When TiNiSi-type GeMnNi is calculated with PBE, the volume is 13 Å³ per atom.
When CuPt-ordered As₂GaIn (R3m) is calculated with HSE06, the computed band gap is 0.2 eV. Experimentally, Ga0.5In0.5As (alloy, F-43m) has a band gap of 0.72 eV (polycrystal, 300 K, direct, n = 5e16 to 2.5e18 cm-3, photoconductivity).
We ran r2SCAN on Ni₃Pt (Fm3̄m) and found that its net magnetic moment is 0.6 μB per atom. When Ni0.75Pt0.25 (alloy) is measured, the saturation moment per atom is 0.44 μB.
We ran r²SCAN+rVV10 on 4H-SeZn and found that its computed smallest direct gap is 1.844 eV. Experimentally, SeZn (cubic, F-43m) has a band gap of 2.6 eV.
When GeO₄Sn₃ (C2/m) is calculated with rev-vdW-DF2, the lattice constant a is 5.394 Å, the lattice constant b is 5.382 Å, the lattice constant c is 18.95 Å, the density is 5.951 g/cm³, the mean distance to the nearest neighbour is 2.136 Å and the β of the conventional cell is 90.36 °.
When Li₂NbO₆Os (R3) ((0001) biaxial strain, ε = -1.6%) is calculated with PBEsol (remark: doubtful), the volume is 10 Å³ per atom.
We ran PBE on thiospinel Cr₄CuFeS₈ (remark: not the ground state) and found that its net magnetic moment is 1.1 μB per atom. In experiments on Fe0.5Cu0.5Cr2S4 (alloy, cation-ordered spinel, F-43m), the saturation moment per atom is 0.247 μB (298 K, room temperature, not low-temperature saturation, vibrating sample magnetometer).
When GaInN₄Sc₂ (Pmm2) is calculated with PW91, the formation energy is -0.9 eV per atom.
When CuFe (P4/mmm) is calculated with WC, the formation energy is 0.1 eV per atom. Measurements on CuFe (alloy, Fm-3m) find a formation enthalpy of 25.99 kJ/mol, or 0.1347 eV/atom (DSC heat of decomposition into Fe and Cu).
We ran PBEsol on GeO₈Si₂W (Pmmm) and found that its density of states within about 0.4 eV of the Fermi level is 0.232 states/eV per atom.
When Cd₁₃K (Fm3̄c) is calculated with PET-OMat-S (machine-learned potential), the volume is 25 Å³ per atom. When Cd13K (Fm-3c) is measured, the volume is 23.39 Å³/atom (diffraction).
When CdPbTi₂ (Pmmm) is calculated with PBE, the computed band gap is 0.0 eV.
We ran PBE on KCaCO3F (P-6m2) and found that its mean electron effective mass is 0.62 electron masses.
We ran SevenNet-0 (machine-learned potential) on Ni₃Sb₂Sn₂ (C2/m) and found that its volume is 19 Å³ per atom.
When AlC₄Hf₆Si (P6̄m2) (keeping the Ti₆AlSiC₄ lattice) is calculated with optB88-vdW, the computed band gap is 0.0 eV.
When ilmenite-type LiNbO₃ (R3̄) is calculated with PBEsol, the density is 4.447 g/cm³, the mean distance to the nearest neighbour is 1.937 Å, the lattice constant a is 5.195 Å, the lattice constant c is 14.17 Å and the shortest distance from Nb to another atom is 1.887 Å. In experiments on LiNbO3 (R-3), a = 5.212, c = 14.356 Å (diffraction). In experiments on LiNbO3 (R3c), the density is 4.64 g/cm³ (298 K).